Calculated properties

| crystal | space group | system | method | workfunction [eV] | expt. |
|---|---|---|---|---|---|
| hexagonal SnMn3 | No. 194 | (0001) slab, film thickness 8.6 Å | PBE | 4.39 | - |
| orthorhombic MoTi3N2 | No. 44 | (010) slab, film thickness 8.3 Å | r2SCAN | 3.58 | - |
| orthorhombic NiGe | Pnma | (100) surface, 10.6 Å film | PBEsol | 4.72 | - |
| Ti2SiGe | Pmn21 | (100) surface, 3.7 Å film | PBEsol | 4.34 | - |
| MoN | - | (11-20)-oriented film, thickness: approx. 9 Å | PBEsol | 4.41 | - |
| dhcp Co | No. 194 | (0001) slab, film thickness 13.9 Å | PBEsol | 5.20 | Co (hcp, P63/mmc): work function = 5.1 eV ((0001) face, 300 K, photoemission) |
| tetragonal NbZrHfN3 | No. 107 | (110) slab, film thickness 6.7 Å | PBE | 2.52 | - |
| trigonal CSi3 | No. 156 | (11-20) slab, film thickness 6.8 Å | r2SCAN | 4.81 | - |
| cubic ReTe2 | No. 205 | (110) slab, film thickness 6.9 Å | PBEsol | 4.53 | - |
| hexagonal WN | No. 186 | (10-10) slab, film thickness 9.9 Å | PBE | 4.86 | WN (phase not stated): work function = 5 eV (capacitor top electrode material) |
| SnZrSe4 | - | ultrathin sheet | PBE | 5.84 | - |
| hexagonal InMo3Te3 | No. 176 | (0001) slab, film thickness 11.5 Å | r2SCAN | 4.70 | - |
| rhombohedral TaS2 | No. 166 | ultrathin sheet, N = 2 layers | optB88-vdW | 5.33 | TaS2 (P63/mmc): work function = 5.6 eV |
| ZnMg2 | - | (001)-oriented film, ~10 Å thick ({0001} of the parent hexagonal lattice), outermost Mg replaced by In | PBE | 3.96 | - |
| Sc2Al | - | (11-20) film, about 7 Å thick | PBE | 3.80 | - |
| PbSi5 | C2/m | (110) surface, 11.6 Å film | HSE06 | 5.10 | - |
| BiNa | - | (110)-oriented film, thickness ≈ 12 Å, indexed as {100} in the underlying cubic cell, Ag substituted for the outermost Na | LDA | 4.71 | - |
| WTe2 | - | point defect Sc_W in a sheet, site fraction 1/12 | RPBE | 4.52 | - |
| Ga3Zr | - | (100)-oriented film, ≈10 Å thick, Ga → Si substitution at the outermost Ga sites | PBEsol | 4.27 | - |
| InBi | P4/nmm | (100) surface, 12.2 Å film | PBEsol | 4.15 | - |
| hexagonal RhRu | No. 187 | (11-20) slab, film thickness 6.7 Å | PBEsol | 4.56 | - |
| rock salt HfC | No. 225 | (001) slab, film thickness 11.6 Å | LDA | 4.50 | HfC (Fm-3m): work function = 4.63 eV |
| CaSi | - | (001)-oriented film, thickness: approx. 10 Å | PBEsol | 3.47 | - |
| NiSi2 | Fm-3m | (111) surface, 12.4 Å film | PBE | 4.50 | NiSi2 (Fm-3m): work function = 5.03 eV |